{"compound": "CoSeS", "space_group": "Pmn21", "system": "spins ferromagnetic", "method": "DFT-r2SCAN", "calculated bandgap [eV]": 0.00}
{"compound": "C4S6", "space_group": "P2_1/c, No. 14", "system": "at p = 6 GPa", "method": "r2SCAN+D4", "hole effective mass (harmonic mean over directions) [m_e]": 0.796}
{"compound": "Fe2Pd9Bi", "space_group": "P4/mmm", "method": "DFT-r2SCAN", "lattice constant a [Å]": 3.953, "c-axis lattice parameter [Å]": 11.79, "volumetric mass density [g cm⁻³]": 11.53, "avg. NN distance r_NN [Å]": 2.726}
{"compound": "γ-tellurium dioxide", "method": "PET-MAD-S 1.6 (machine-learned potential)", "mean atomic volume [Å^3/atom]": 15.7, "measured": "volume 15.23 Å³/atom (diffraction)"}
{"compound": "Ga7N2P3As2", "space_group": "R3m, No. 160", "method": "DFT-r2SCAN", "calculated bandgap [eV]": 0.00}
{"compound": "Y2Pd3ZnSi4", "space_group": "P-4m2", "system": "-2% biaxial strain in the (001) plane", "method": "OFR2", "density of states N(E) averaged over approximately E_F ± 0.2 eV [states/eV per atom]": 0.302, "mean in-plane stress σ_∥ (positive = tensile) [GPa]": -1.461}
{"compound": "URuSb2", "space_group": "P4/nmm", "method": "MS0", "density of states N(E) averaged over approximately E_F ± 0.2 eV [states/eV per atom]": 0.897, "spin polarization near the Fermi level [%]": 39.94, "largest atomic spin magnetic moment [μ_B]": 1.768}
{"compound": "RuIr", "space_group": "P-3m1, No. 164", "system": "(0001) plane strained biaxially by -1%", "method": "DFT-r2SCAN", "mean atomic volume [Å^3/atom]": 13.8}
{"compound": "Zr4Si5Ge3", "space_group": "Cm, No. 8", "method": "rMS-RPBEl", "density of states N(E) averaged over approximately E_F ± 0.4 eV [states/eV per atom]": 0.296}
{"compound": "wurtzite GaP", "space_group": "P63mc", "system": "+1.12% shear strain between [1-100] and [11-20]", "method": "DFT-HSE06", "calculated minimum direct band gap [eV]": 2.135, "hole effective mass (harmonic mean over directions) [m_e]": 0.302, "strain energy E_s [meV atom⁻¹]": 0.453, "τ [GPa]": 0.652, "measured": "GaP (P63mc): band gap 2.19 eV (nanostructure, film, 10 K, photoluminescence excitation); unstrained GaP (cubic, F-43m): hole mass 0.6 m_e"}
{"compound": "CuCo3Au3In3", "space_group": "P3m1, No. 156", "method": "DFT-r2SCAN", "remark": "doubtful: it includes the strain energy of another functional's geometry", "heat of formation [eV per atom]": 0.09}
{"compound": "MgGe3S2Se2", "space_group": "R-3m, No. 166", "method": "DFT-HSE06", "remark": "doubtful", "CBM effective mass [m_e]": 0.27}
{"compound": "Mg2HfZrCo2Ga2", "space_group": "P-4m2, No. 115", "system": "lattice fixed to that of Mg2HfZrRh2Ga2", "method": "optB88-vdW", "density of states N(E) averaged over approximately E_F ± 0.2 eV [states/eV per atom]": 0.733, "spin polarization near the Fermi level [%]": -20.44, "largest atomic spin magnetic moment [μ_B]": 0.846}
{"compound": "KSiN5O2", "space_group": "P2_1/c, No. 14", "method": "MACE-MPA-0 (machine-learned potential)", "heat of formation [eV per atom]": -0.38}
{"compound": "RaMnTeO6", "space_group": "P312, No. 149", "system": "at p = 6 GPa", "method": "DD-r2SCANH", "largest atomic spin magnetic moment [μ_B]": 2.923}
{"compound": "YSeS", "space_group": "Cm, No. 8", "method": "DFT-PBEsol", "heat of formation [eV per atom]": -1.68}
{"compound": "C2P2O6S2", "space_group": "C2/c", "system": "at 6 GPa", "method": "HSE12s", "calculated bandgap [eV]": 2.71}
{"compound": "Rh5RuAl6", "space_group": "Cmmm, No. 65", "method": "DFT-r2SCAN", "mean atomic volume [Å^3/atom]": 13.2}
{"compound": "K2HfTaO6", "space_group": "P4/mmm, No. 123", "method": "DFT-r2SCAN", "remark": "without LO-TO splitting", "highest Γ-point phonon frequency [cm^-1]": 816}
{"compound": "ZnAl2O4 spinel", "space_group": "Fd-3m", "method": "DFT-PBEsol", "remark": "doubtful", "hole effective mass (harmonic mean over directions) [m_e]": 0.872}
{"compound": "Zr2MnIr2NiAl2", "space_group": "P-4m2, No. 115", "method": "MACE-MPA-0 (machine-learned potential)", "mean atomic volume [Å^3/atom]": 15.6}
{"compound": "Au4Ag2Cd3", "space_group": "C2/m", "system": "-0.8% biaxial strain in the (010) plane", "method": "HLE17", "density of states N(E) averaged over approximately E_F ± 0.2 eV [states/eV per atom]": 0.284}
{"compound": "lanthanum niobate", "space_group": "I4_1/amd, No. 141", "method": "DFT-r2SCAN", "remark": "doubtful", "hole effective mass (harmonic mean over directions) [m_e]": 1.740}
{"compound": "Sc2Co3Fe", "space_group": "P6_3/mmc, No. 194", "method": "DFT-PBEsol", "mean atomic volume [Å^3/atom]": 13.2}